[GGA-PBE] Fe2Pt3Ni3 (No. 65), under uniaxial strain of +3% in the [010] direction: density of states within about 0.2 eV of the Fermi energy = 0.847 states/eV per atom, DOS spin polarization near EF = -56.16 %, largest local magnetic moment (spin contribution) = 3.124 μ_B, E_strain = 6.771 meV per atom, tension-positive uniaxial stress = 5.636 GPa
[TPSS] HfNbN2 (No. 187), +1% biaxial strain parallel to (0001): density of states within about 0.2 eV of the Fermi energy = 0.379 states/eV per atom, Fermi-surface average of vF = 4.384 10⁵ m/s
[vdW-DF-C09] ordered Hf0.5Zr0.5N (No. 187), under uniaxial strain of +2.4% in the [0001] direction: density of states within about 0.2 eV of the Fermi energy = 0.312 states/eV per atom, E_strain = 10.96 meV per atom, tension-positive uniaxial stress = 11.60 GPa
[LDA] Heusler Rh2CuSn (Fm-3m), +2.4% biaxial strain in the (001) plane: density of states within about 0.2 eV of the Fermi energy = 0.355 states/eV per atom, Fermi-surface average of vF = 5.602 10⁵ m/s, E_strain = 9.758 meV per atom, average in-plane stress (tensile positive) = 4.892 GPa
[GGA-PBE] GeTe2 (germanium ditelluride) (No. 137): density of states within about 0.2 eV of the Fermi energy = 0.388 states/eV per atom
[MS2] AlP (aluminum monophosphide) (No. 187): density of states within about 0.2 eV of the Fermi energy = 0.281 states/eV per atom, Fermi-surface average of vF = 11.86 10⁵ m/s
[GGA-PBE] CeRhIn5 (P4/mmm), -3.6% biaxial strain in the (001) plane (remark: doubtful): density of states within about 0.2 eV of the Fermi energy = 0.968 states/eV per atom
[RPBE] RuIr (No. 187), -1% biaxial strain parallel to (0001): density of states within about 0.2 eV of the Fermi energy = 0.871 states/eV per atom, Fermi-surface average of vF = 5.668 10⁵ m/s
[RPBE] IrAgCu (P3m1), on the lattice of CoAgCu: density of states within about 0.2 eV of the Fermi energy = 0.665 states/eV per atom
[r²SCAN] C15 CaAl2: density of states within about 0.2 eV of the Fermi energy = 0.408 states/eV per atom
[r²SCAN] RuNiGe2 (P21) (remark: doubtful): density of states within about 0.2 eV of the Fermi energy = 0.179 states/eV per atom
[LDA] ScFeGe (P-62m), -1% biaxial strain in the (10-10) plane: density of states within about 0.2 eV of the Fermi energy = 1.119 states/eV per atom, DOS spin polarization near EF = -51.51 %, largest local magnetic moment (spin contribution) = 1.582 μ_B [experiment: ScFeGe (P-62m): ordered moment 0.53 μB (for Fe, at 4 K, by neutron diffraction, on a single crystal)]
[vdW-DF2] TiMoRu3Ir3 (No. 99): density of states within about 0.2 eV of the Fermi energy = 0.973 states/eV per atom
[r²SCAN] Zr3Sn (No. 225), under uniaxial strain of +1.5% in the [111] direction: density of states within about 0.2 eV of the Fermi energy = 1.515 states/eV per atom, Fermi-surface average of vF = 2.206 10⁵ m/s, E_strain = 1.966 meV per atom, tension-positive uniaxial stress = 1.907 GPa
[rev-vdW-DF2+U] ZnCdO2 (P4/mmm), +1.2% biaxial strain in the (100) plane: density of states within about 0.2 eV of the Fermi energy = 0.120 states/eV per atom, E_strain = 2.275 meV per atom, average in-plane stress (tensile positive) = 2.787 GPa
[LDA] NbTaCSi (R3m): density of states within about 0.2 eV of the Fermi energy = 0.680 states/eV per atom, Fermi-surface average of vF = 4.925 10⁵ m/s
[PBEsol+D3(BJ)] ZnSiN2 (zinc silicon nitride) (No. 187): density of states within about 0.2 eV of the Fermi energy = 0.260 states/eV per atom, Fermi-surface average of vF = 5.330 10⁵ m/s
[GGA-PBE] FeCr2S2Se2 (No. 12), +1.6% equibiaxial strain in (001), other strain components zero: density of states within about 0.2 eV of the Fermi energy = 0.536 states/eV per atom, DOS spin polarization near EF = 88.74 %, largest local magnetic moment (spin contribution) = 3.070 μ_B, E_strain = 3.278 meV per atom, average in-plane stress (tensile positive) = 2.235 GPa
[SCAN] Ti3PtSi4 (Pm): density of states within about 0.2 eV of the Fermi energy = 0.552 states/eV per atom
[GGA-PBEsol] PdFe (C2/m), on the lattice of NiFe: density of states within about 0.2 eV of the Fermi energy = 0.847 states/eV per atom, Fermi-surface average of vF = 3.094 10⁵ m/s, DOS spin polarization near EF = -9.34 %, largest local magnetic moment (spin contribution) = 2.493 μ_B [experiment: unstrained PdFe (CuAu (L1_0) type, ordered, P4/mmm): ordered moment 2.9 μB (for Fe, extrapolated to 0 K, neutron diffraction and magnetization)]
[rSCAN] Ti4C3N (R-3m), +1.5% biaxial strain in the (0001) plane: density of states within about 0.2 eV of the Fermi energy = 0.189 states/eV per atom
[GGA-PBEsol] TaRuCoAl (No. 99): density of states within about 0.2 eV of the Fermi energy = 0.568 states/eV per atom, Fermi-surface average of vF = 3.288 10⁵ m/s, Hill shear modulus = 95.71 GPa, aggregate Young's modulus Y (VRH) = 251.5 GPa, c11 = 328.4 GPa, c12 = 189.1 GPa
[LDA (VWN)] LaRu3Si2 (No. 191): density of states within about 0.2 eV of the Fermi energy = 0.915 states/eV per atom
[LDA] In3Sn2 (No. 69): density of states within about 0.2 eV of the Fermi energy = 0.493 states/eV per atom
[GGA-PBE] ordered AuGa0.5Al1.5 (No. 47), at p = 9 GPa: density of states within about 0.2 eV of the Fermi energy = 0.371 states/eV per atom
[MS2] TaWMo2P4 (No. 25), +1.6% equibiaxial strain in (001), other strain components zero: density of states within about 0.2 eV of the Fermi energy = 0.386 states/eV per atom
[LDA] Se (elemental selenium) (No. 12), at p = 3 GPa (remark: doubtful): density of states within about 0.2 eV of the Fermi energy = 0.261 states/eV per atom
[LDA] Hf4CN3 (No. 47): density of states within about 0.2 eV of the Fermi energy = 0.285 states/eV per atom
[PBE+D3] SbI2 (I4/mmm): density of states within about 0.2 eV of the Fermi energy = 0.559 states/eV per atom, Fermi-surface average of vF = 5.209 10⁵ m/s
[SCAN] PbGe9 (No. 44) (remark: doubtful): density of states within about 0.2 eV of the Fermi energy = 0.052 states/eV per atom
[rSCAN] Nb3MoCN3 (No. 25): density of states within about 0.2 eV of the Fermi energy = 0.437 states/eV per atom
[PBE+D3(BJ)] Hg2PI (No. 160), under uniaxial strain of -2.4% in the [11-20] direction (remark: doubtful): density of states within about 0.2 eV of the Fermi energy = 0.048 states/eV per atom